First-principles data

rev-vdW-DF2 run on Br1 I1 Pb1 (R3m, #160) finished: cell volume per atom = 39 A^3/atom
DFT (PBEsol) run on Ge1 Si3 (Pmn21, #31), +1.5% (001) biaxial strain finished: cell volume per atom = 21 A^3/atom
DFT (PBEsol) run on TaSiCSn (Pmm2), -1.6% biaxial strain in the (001) plane finished: cell volume per atom = 16 A^3/atom
LAK run on LaLuF6 (P2/m) finished: cell volume per atom = 16 A^3/atom
r²SCAN+rVV10 run on holmium(III) nitride (Fm-3m, #225) finished: cell volume per atom = 14 A^3/atom [experimental value: volume = 14.44 Å³/atom (diffraction)]
PET-OMAD-S (machine-learned potential) run on ZrWNbC3 (zirconium tungsten niobium carbide) (P3m1, #156) finished: cell volume per atom = 11 A^3/atom
PBE+D3(BJ) run on Mg3ZnO4 (magnesium zinc oxide) (R-3m, #166), +1% strain applied along the [0001] axis finished: cell volume per atom = 10 A^3/atom
DFT (PBE) run on BaAl2ZrO6 (barium aluminum zirconium oxide) (P4/mmm, #123) finished: cell volume per atom = 11 A^3/atom
DFT (PBEsol) run on Ge1 Pt4 Si3 (Pm, #6), +2.4% strain applied along the [100] axis finished: cell volume per atom = 15 A^3/atom
DFT (PBE) run on C3 Ge2 Si5 (R3m, #160) finished: cell volume per atom = 15 A^3/atom
DFT (PBE) run on Al1 C2 Nb4 Si1 (Pm, #6), at 20 gigapascals finished: cell volume per atom = 13 A^3/atom
PET-OMat-S+D3(BJ) (machine-learned potential) run on beta-trisilicon tetranitride, -2% (10-10) biaxial strain finished: cell volume per atom = 10 A^3/atom [experimental value: unstrained Si3N4 (P63/m): volume = 10.39 Å³/atom (200 K, diffraction)]